La₃CuO₂S₃ (Pnma, no. 62); DFT-r2SCAN; ε_inf 6.82; vibrational part of the static dielectric constant 14.5; index of refraction 2.61; optical birefringence 0.060; sub-bandgap reflectance 0.199; αe 27.4 Å³ per formula unit
melilite-type Ba₂MnGe₂O₇; r2SCAN+U and HSE06; ε_inf 3.00; vibrational part of the static dielectric constant 6.08; index of refraction 1.73; optical birefringence 0.001; sub-bandgap reflectance 0.072; αe 19.2 Å³ per formula unit
Ca₃GeSi₂O₉ (P-1, no. 2); DFT-HSE06; ε_inf 2.69; index of refraction 1.64; optical birefringence 0.021; sub-bandgap reflectance 0.059; αe 17.6 Å³ per formula unit
orthorhombic caesium calcium iodide (Pnma, no. 62); r2SCAN and r2SCAN+rVV10; ε_inf 3.34; vibrational part of the static dielectric constant 3.43; index of refraction 1.83; optical birefringence 0.007; sub-bandgap reflectance 0.086; αe 23.3 Å³ per formula unit
barium hexaselenodiphosphate(IV) (P2₁/c, no. 14); r2SCAN and r2SCAN+rVV10; ε_inf 5.68; vibrational part of the static dielectric constant 3.70; index of refraction 2.38; optical birefringence 0.108; sub-bandgap reflectance 0.167; αe 41.7 Å³ per formula unit
Ga2GeSe (I-42d); DFT-r2SCAN; ε_inf 12.3; vibrational part of the static dielectric constant 3.58; index of refraction 3.51; optical birefringence 0.094; sub-bandgap reflectance 0.310; αe 17.9 Å³ per formula unit
barium indium oxide (Pmm2, no. 25); DFT-r2SCAN; ε_inf 4.39; vibrational part of the static dielectric constant 12.0; index of refraction 2.10; optical birefringence 0.130; sub-bandgap reflectance 0.125; αe 19.1 Å³ per formula unit
SrSnVF₆ (P-31c, no. 163); r2SCAN+U and HSE06 (remark: has imaginary modes); ε_inf 2.63; index of refraction 1.62; optical birefringence 0.023; sub-bandgap reflectance 0.056; αe 12.1 Å³ per formula unit; highest LO frequency of the IR-active modes 465 cm⁻¹
Ba₄WN₄Cl₂ (P2₁/m, no. 11); r2SCAN and r2SCAN+rVV10; ε_inf 4.05; vibrational part of the static dielectric constant 8.17; index of refraction 2.01; optical birefringence 0.103; sub-bandgap reflectance 0.113; αe 32.8 Å³ per formula unit
KLaTe2 (R-3m); DFT-HSE06; ε_inf 5.49; index of refraction 2.34; optical birefringence 0.320; sub-bandgap reflectance 0.161; αe 22.0 Å³ per formula unit
perovskite TmVO₃; r2SCAN+U and HSE06; ε_inf 4.64; vibrational part of the static dielectric constant 13.7; index of refraction 2.15; optical birefringence 0.067; sub-bandgap reflectance 0.134; αe 7.12 Å³ per formula unit
Ba₃MnHf₂O₉ (P-3m1, no. 164); DFT-HSE06; ε_inf 4.88; index of refraction 2.21; optical birefringence 0.008; sub-bandgap reflectance 0.142; αe 27.4 Å³ per formula unit
RbAg₂FeV₂O₈ (P-3, no. 147); DFT-HSE06; ε_inf 4.38; index of refraction 2.09; optical birefringence 0.037; sub-bandgap reflectance 0.125; αe 24.3 Å³ per formula unit
BaMg2Si2O7 (C2/c); DFT-r2SCAN; ε_inf 2.74; vibrational part of the static dielectric constant 6.50; index of refraction 1.66; optical birefringence 0.019; sub-bandgap reflectance 0.061; αe 13.9 Å³ per formula unit
Ca₂Sn₃O₈ (P6₃mc, no. 186); DFT-HSE06; ε_inf 3.30; index of refraction 1.82; optical birefringence 0.177; sub-bandgap reflectance 0.084; αe 19.1 Å³ per formula unit
Sc2IrO6 (P42/mnm); DFT-HSE06; ε_inf 6.55; index of refraction 2.56; optical birefringence 0.008; sub-bandgap reflectance 0.192; αe 16.3 Å³ per formula unit
Zn2NBr (Pna21); DFT-r2SCAN; ε_inf 4.84; vibrational part of the static dielectric constant 15.9; index of refraction 2.20; optical birefringence 0.059; sub-bandgap reflectance 0.141; αe 9.68 Å³ per formula unit
SrAg₂SnSe₂S₂ (C2, no. 5); DFT-HSE06; ε_inf 6.46; index of refraction 2.54; optical birefringence 0.299; sub-bandgap reflectance 0.190; αe 30.8 Å³ per formula unit
Sr6Ru3O14 (P3); PBEsol+U; ε_inf 5.44; vibrational part of the static dielectric constant 8.02; index of refraction 2.33; optical birefringence 0.141; sub-bandgap reflectance 0.160; αe 49.9 Å³ per formula unit
La₃Gd₅O₁₂ (I2₁2₁2₁, no. 24); DFT-HSE06; ε_inf 3.74; index of refraction 1.93; optical birefringence 0.004; sub-bandgap reflectance 0.101; αe 38.1 Å³ per formula unit
CaTiGe₂O₇ (C2, no. 5); DFT-HSE06; ε_inf 3.64; index of refraction 1.91; optical birefringence 0.041; sub-bandgap reflectance 0.097; αe 15.2 Å³ per formula unit
AgZn2AlSe4 (I-42m); DFT-r2SCAN; ε_inf 6.34; vibrational part of the static dielectric constant 2.85; index of refraction 2.52; optical birefringence 0.021; sub-bandgap reflectance 0.186; αe 28.9 Å³ per formula unit
AgHfSi₂O₇ (C2, no. 5); r2SCAN and HSE06; ε_inf 4.00; index of refraction 2.00; optical birefringence 0.270; sub-bandgap reflectance 0.111; αe 16.0 Å³ per formula unit; highest LO frequency of the IR-active modes 1126 cm⁻¹
aluminium orthophosphate (I-4, no. 82); DFT-r2SCAN; ε_inf 2.09; vibrational part of the static dielectric constant 1.57; index of refraction 1.45; optical birefringence 0.003; sub-bandgap reflectance 0.033; αe 5.88 Å³ per formula unit; vs experiment: AlPO4 (P3221): electronic permittivity 2.32 (in the basal plane, optical value quoted from Weber's handbook); AlPO4 (berlinite, hexagonal, P3121): refractive index 1.529 (at 589 nm)
vacancy-ordered double perovskite Cs2TeCl6 (Fm-3m); r2SCAN and r2SCAN+rVV10; ε_inf 3.30; vibrational part of the static dielectric constant 3.13; index of refraction 1.82; optical birefringence 0.000; sub-bandgap reflectance 0.084; αe 28.9 Å³ per formula unit
BaLaCuO₄ (I4mm, no. 107); DFT-HSE06; ε_inf 7.46; index of refraction 2.73; optical birefringence 0.135; sub-bandgap reflectance 0.215; αe 16.0 Å³ per formula unit
triclinic calcium arsenate fluoride apatite; DFT-r2SCAN; ε_inf 2.97; vibrational part of the static dielectric constant 7.77; index of refraction 1.72; optical birefringence 0.016; sub-bandgap reflectance 0.071; αe 26.5 Å³ per formula unit; vs experiment: Ca5(AsO4)3F (svabite, P63/m): refractive index 1.706 (single crystal, at 589 nm, in the basal plane, natural mineral)
europium stannate (Fd-3m, no. 227); DFT-HSE06; ε_inf 4.02; index of refraction 2.01; optical birefringence 0.000; sub-bandgap reflectance 0.112; αe 17.4 Å³ per formula unit
stillwellite-type LaSiBO₅ (P3₁21, no. 152); DFT-HSE06; ε_inf 3.15; index of refraction 1.77; optical birefringence 0.014; sub-bandgap reflectance 0.078; αe 9.15 Å³ per formula unit
MnV(P₂O₇)₂ (P1, no. 1); DFT-HSE06; ε_inf 3.55; index of refraction 1.88; optical birefringence 0.198; sub-bandgap reflectance 0.094; αe 27.9 Å³ per formula unit
MgTiO(BO₃) (P2₁/c, no. 14); DFT-HSE06; ε_inf 3.36; index of refraction 1.83; optical birefringence 0.056; sub-bandgap reflectance 0.086; αe 7.29 Å³ per formula unit
Mg₃CrN₃ (Cmcm, no. 63); r2SCAN and PBEsol+U (remark: has imaginary modes); ε_inf 8.97; index of refraction 3.00; optical birefringence 0.872; sub-bandgap reflectance 0.249; αe 14.1 Å³ per formula unit; highest LO frequency of the IR-active modes 905 cm⁻¹